Simulation summary

Calculations on Au$_{5}$Sb (R32, no. 155) ((0001) biaxial strain, ε = +1.6%) with PET-OMat-S (machine-learned potential) yield a mean atomic volume of 19.3 Å3/atom.
With DFT (PBEsol), we obtain for W$_{2}$Si$_{3}$C$_{5}$ (I-4m2, no. 119) ((001) biaxial strain, ε = -1%) a mean atomic volume of 11.2 Å3/atom.
With DFT-LDA, we obtain for V$_{3}$B$_{4}$ (Immm, no. 71) ((001) biaxial strain, ε = +0.8%) a mean atomic volume of 8.2 Å3/atom. Experimentally, unstrained V3B4 (Immm) has a volume of 8.62 Å³/atom (295 K, diffraction).
With rev-vdW-DF2, we obtain for NbWSe$_{2}$Te$_{2}$ (P3m1, no. 156) ((0001) biaxial strain, ε = -1.6%) a mean atomic volume of 23.2 Å3/atom.
With revPBE, we obtain for TlGaBi2 (P4/mmm) a mean atomic volume of 31.2 Å3/atom.
Calculations on TiNiSi2 (P4/mmm) (-0.75% biaxial strain in the (110) plane) with PET-OMAD-S (machine-learned potential) yield a mean atomic volume of 12.2 Å3/atom.
With SevenNet-l3i5+D3(BJ) (machine-learned potential), we obtain for Sn$_{2}$CaSrO$_{6}$ (Imm2, no. 44) a mean atomic volume of 13.1 Å3/atom.
With GFN1-xTB (tight binding), we obtain for SnSi$_{4}$ (Cm, no. 8) ((010) biaxial strain, ε = +0.5%) a mean atomic volume of 23.7 Å3/atom.
Calculations on NiCoFe$_{3}$ (Fmm2, no. 42) ((100) biaxial strain, ε = -1.2%) with PET-OMat-S (machine-learned potential) yield a mean atomic volume of 11.3 Å3/atom.
With DFT (PBEsol), we obtain for Ni$_{2}$CoPtSi$_{4}$ (Pm, no. 6) a mean atomic volume of 12.5 Å3/atom.
With DFT (PBEsol), we obtain for NiMg$_{3}$O$_{4}$ (Pm-3m, no. 221) (remark: not the ground state) a mean atomic volume of 9.1 Å3/atom.
With EAM (force field), we obtain for L12 Cu$_{3}$Au a mean atomic volume of 13.0 Å3/atom. Experimentally, Cu3Au (Pm-3m) has a volume of 13.08 Å³/atom (diffraction).
With DFT (PBEsol), we obtain for NiCoGeSi (Pmm2, no. 25) (+2.4% strain applied along the [001] axis) a mean atomic volume of 11.9 Å3/atom.
With DFT (PBE), we obtain for ZnMgO$_{2}$ (Pmc2$_{1}$, no. 26) a mean atomic volume of 12.3 Å3/atom.
With PET-OMat-S (machine-learned potential), we obtain for RuNi (Pmm2, no. 25) a mean atomic volume of 12.4 Å3/atom.
Calculations on WSeTe (P6$_{3}$mc, no. 186) with CHGNet 0.3.0+D3(BJ) (machine-learned potential) yield a mean atomic volume of 22.2 Å3/atom.